DFT results

Within r2SCAN, GaCoB [Pmma] is found to have an enthalpy of formation of -0.1 eV per atom.

MgScN [R-3m] was studied in r2SCAN, where its enthalpy of formation equals -0.8 eV per atom.

Ag6VBa [Pm] was studied in r2SCAN, where its enthalpy of formation equals -0.1 eV per atom.

Pd13Co2Ti2Sc3 [P4/mmm] was studied in r2SCAN, where its enthalpy of formation equals -0.7 eV per atom.

Within r2SCAN, Ga22Ti18N9 [C2/m] (treated as non-magnetic) is found to have an enthalpy of formation of -0.9 eV per atom.

Within r2SCAN, MgSe [I-4] (treated as non-magnetic) is found to have an enthalpy of formation of -1.3 eV per atom. Measurements on MgSe (phase not stated) find a formation enthalpy of -1.414 eV/atom.

Within r2SCAN+rVV10, ZnIn2SnSb4 [I-42m] is found to have an enthalpy of formation of -0.1 eV per atom.

Within r2SCAN, alpha-cristobalite SiO2 [P41212] is found to have an enthalpy of formation of -3.0 eV per atom. As measured, it has a formation enthalpy of -908.35 kJ/mol (low cristobalite, 298.15 K).

Cu4In2GaAlS8 [P-4] was studied in r2SCAN, where its enthalpy of formation equals -0.7 eV per atom.

Within r2SCAN+U, CrO2 [Pbcn] is found to have an enthalpy of formation of -2.0 eV per atom. Experimentally, CrO2 (P42/mnm) has a formation enthalpy of -582.8 kJ/mol, or -2.013 eV/atom (298 K).

Within r2SCAN, TiO2 [P-31m] is found to have an enthalpy of formation of -3.2 eV per atom. As measured, TiO2 (phase not stated) has a formation enthalpy of -944.7 kJ/mol (298 K).

Within r2SCAN+U, GaRuNbO6 [P-1] is found to have an enthalpy of formation of -2.1 eV per atom.

Be4CoMn [P63mc] was studied in r2SCAN, where its enthalpy of formation equals -0.3 eV per atom.

CrSbS3 [R-3] was studied in r2SCAN+rVV10, where its enthalpy of formation equals -0.6 eV per atom.

BeY2Si2 [Cmcm] was studied in r2SCAN, where its enthalpy of formation equals -0.7 eV per atom.

Within r2SCAN+U+rVV10, Nb4Fe2O13 [P-1] is found to have an enthalpy of formation of -2.6 eV per atom.

Hg2ZnF6 [Cmce] was studied in r2SCAN, where its enthalpy of formation equals -1.9 eV per atom.

V3BO6 [Pnma] was studied in r2SCAN+U, where its enthalpy of formation equals -2.6 eV per atom.

NiBa3O5 [I4/mcm] was studied in r2SCAN, where its enthalpy of formation equals -2.2 eV per atom.

Co2YLuC2 [P-4m2] was studied in r2SCAN, where its enthalpy of formation equals -0.4 eV per atom.

Within r2SCAN+rVV10, Al2Zn2PN5 [Pmmn] is found to have an enthalpy of formation of -0.8 eV per atom.

Within r2SCAN, Sc4Mn [I4/m] (no spin) is found to have an enthalpy of formation of 0.1 eV per atom.

AgY [Cmcm] was studied in r2SCAN, where its enthalpy of formation equals -0.3 eV per atom. In experiments on AgY (Pm-3m), the formation enthalpy is -53.6 kJ/mol, or -0.278 eV/atom.

Within r2SCAN, MgSc4Si2 [P4/nmm] is found to have an enthalpy of formation of -0.4 eV per atom.

KSrTiOsO6 [F-43m] was studied in r2SCAN+U, where its enthalpy of formation equals -2.5 eV per atom.

Within r2SCANh, Sr5Nb4O15 [P-3c1] is found to have an enthalpy of formation of -3.2 eV per atom.

Within r2SCAN+U, FrFe2Cl7 [R-3m] is found to have an enthalpy of formation of -1.0 eV per atom.

Sc2Co3Ni5 [C2/m] was studied in r2SCAN, where its enthalpy of formation equals -0.2 eV per atom.

Within r2SCAN+rVV10, ZrYAsS5 [P1] (treated as non-magnetic) is found to have an enthalpy of formation of -1.4 eV per atom.

GaAu3BaS4 [Pna21] was studied in r2SCAN, where its enthalpy of formation equals -0.9 eV per atom.

Within r2SCAN, Cu3GeO5 [P2/m] is found to have an enthalpy of formation of -1.1 eV per atom.

Ti3Mn2N5 [Immm] was studied in r2SCAN, where its enthalpy of formation equals -1.4 eV per atom.